Q: What does r2SCAN give for As1 Ba2 Bi1 Cu2 in P$\bar{3}$m1 (2 + 2 superlattice)?
A: The N(E) within ~0.4 eV of E$_{F}$ is 0.225 states/eV per atom.

Task: estimate the PBEsol result for Cd3S2Se in Cc.
Answer: ΔE$_{f}$ -0.60 eV per atom

Task: estimate the vdW-DF-cx result for Ni4 Ti1 Zr1 in Cmmm.
Answer: N(E) within ~0.4 eV of E$_{F}$ 0.951 states/eV per atom

Task: estimate the r2SCAN-L result for Au1 Pd1 in Fd$\bar{3}$m (2 + 2 superlattice).
Answer: N(E) within ~0.4 eV of E$_{F}$ 0.696 states/eV per atom

Task: estimate the PET-OMat-S (machine-learned potential) result for Cr1 Fe1 Pt6 in Pmma (2 + 2 superlattice).
Answer: modulus of rigidity (Hill average) 82.91 GPa, polycrystalline Young's modulus (Hill) 216.1 GPa, ν$_{H}$ 0.303, longitudinal wave speed c$_{L}$ in a polycrystal 4.061 km s⁻¹, transverse wave speed c$_{T}$ in a polycrystalline solid 2.159 km s⁻¹ and Θ$_{D}$ (elastic) 291.8 K

Q: What does PBEsol give for Br2 Cl2 Mn1 Rb2 in I4/mmm (1 + 1 superlattice) (remark: not the ground state)?
A: The magnetization M is 0.71 μB per atom.

Task: estimate the SOGGA result for Ag2 Hf1 Pd2 Rh2 Zr1 in Pmmm (1 + 1 superlattice).
Answer: ΔE$_{f}$ -0.61 eV per atom

Q: What does r2SCAN give for Au2 Sc1 Ti1 in P2/m (2 + 2 superlattice)?
A: The magnetization M is 0.26 μB per atom.

Q: What does PBEsol give for Cu2 Lu1 Sc1 Si2 in P$\bar{3}$m1 (1 + 1 superlattice)?
A: The volume per atom is 16.2 Å^3/atom.

When IrSi (Pnma) is measured, the formation enthalpy is -134 kJ/mol, or -0.694 eV/atom (298 K).
Q: What does vdW-DF3-opt1 give for MnP-type iridium monosilicide (remark: doubtful: it includes the strain energy of another functional's geometry)?
A: The ΔE$_{f}$ is -0.66 eV per atom.

Experiment gives Mg2Si (Fm-3m) a Debye temperature of 578 K (from elastic constants, from measured elastic constants).
Q: What does PBEsol give for Mg2Si in Fm-3m?
A: The longitudinal wave speed c$_{L}$ in a polycrystal is 7.665 km s⁻¹, the transverse wave speed c$_{T}$ in a polycrystalline solid is 4.795 km s⁻¹ and the Θ$_{D}$ (elastic) is 569.2 K.

Task: estimate the PET-OMat-S (machine-learned potential) result for LaAg2AlIn in P4/mmm (2 + 2 superlattice).
Answer: volume per atom 23.5 Å^3/atom

Task: estimate the r2SCAN result for Pd1 Pt1 Te2 in P$\bar{3}$m1 (1 + 1 superlattice).
Answer: mass density 10.56 g/cm^3, mean nearest-neighbor separation 2.801 Å, unit-cell parameter a 4.195 Å, c 5.742 Å, avg. distance from Pt to its 8 NNs 2.808 Å and avg. distance from Pd to its 8 NNs 2.851 Å

Task: estimate the rev-vdW-DF2 result for Cl2 Hf1 I4 Zr1 in C2 (1 + 1 superlattice) (remark: doubtful).
Answer: N(E) within ~0.4 eV of E$_{F}$ 0.542 states/eV per atom

Q: What does AM05 give for Au1 Ni1 Pt1 Zn1 in P4/mmm (1 + 1 superlattice) (remark: doubtful: it includes the strain energy of another functional's geometry)?
A: The ΔE$_{f}$ is -0.20 eV per atom.

Task: estimate the PBEsol result for C1 Mg1 Zn1 in P4/mmm (2 + 2 superlattice).
Answer: transverse wave speed c$_{T}$ in a polycrystalline solid 4.168 km s⁻¹ and Θ$_{D}$ (elastic) 597.2 K

Task: estimate the r2SCAN result for Bi2 Cu1 Fe3 Sb2 Te4 in P1 (2 + 2 superlattice) (remark: not the ground state).
Answer: ΔE$_{f}$ 0.14 eV per atom

Task: estimate the PET-OMat-S (machine-learned potential) result for C1 Si1 Sn1 in I$\bar{4}$m2.
Answer: bulk modulus B 97 GPa

Q: What does r2SCAN give for Ge1 Sn1 Y2 in Amm2 (3 + 3 superlattice)?
A: The N(E) within ~0.4 eV of E$_{F}$ is 0.494 states/eV per atom.

Q: What does PBEsol give for Co10CuPd in P-6m2 (2 + 2 superlattice)?
A: The magnetization M is 1.33 μB per atom.

Task: estimate the HSE06 result for Al3 Hf1 Zr1 in Cc (2 + 2 superlattice).
Answer: N(E) within ~0.4 eV of E$_{F}$ 0.388 states/eV per atom

Q: What does HISS give for Au1 Pt4 Ru1 in Amm2?
A: The N(E) within ~0.4 eV of E$_{F}$ is 0.882 states/eV per atom.

Q: What does LDA give for an ultrathin sheet of boron monoselenide (BSe) (two layers, turned 180°, Se over a hollow)?
A: The ionization potential is 5.58 eV.

Q: What does PBEsol give for Pb2SeS in R-3m (1 + 1 superlattice)?
A: The volume per atom is 27.0 Å^3/atom.

Task: estimate the HSE06 result for Cr1 Mo1 P2 in P$\bar{6}$m2 (4 + 4 superlattice).
Answer: N(E) within ~0.4 eV of E$_{F}$ 0.307 states/eV per atom

Task: estimate the r2SCAN+SOC result for Cr1 Mn1 Ti4 in Cmme (2 + 2 superlattice).
Answer: magnetization M 0.31 μB per atom

Q: What does LDA give for Ba2 S1 Se1 Sr2 Te2 in Pmm2 (1 + 1 superlattice)?
A: The electron effective mass m* is 0.35 m_e.

Task: estimate the WC result for As4 Be1 Hg1 Si2 in I$\bar{4}$ (remark: doubtful: it includes the strain energy of another functional's geometry).
Answer: ΔE$_{f}$ -0.07 eV per atom

Q: What does PBEsol give for Cu4 Ga1 In1 Mn1 Zn1 in P4/mmm (1 + 1 superlattice)?
A: The N(E) within ~0.4 eV of E$_{F}$ is 0.368 states/eV per atom, the spin polarization around the Fermi energy is -18.19 % and the largest atomic spin magnetic moment is 3.316 μB.

Q: What does rSCAN give for As1 Ga2 In2 P2 Sb1 in C2 (1 + 1 superlattice)?
A: The electron effective mass m* is 0.05 m_e.

Q: What does PBEsol give for Au2 Cs2 Se1 Te1 in Amm2 (1 + 1 superlattice)?
A: The electron effective mass m* is 0.38 m_e.

Task: estimate the PBEsol result for Au1 Ce1 Si1 in P6$_{3}$mc.
Answer: magnetization M 0.28 μB per atom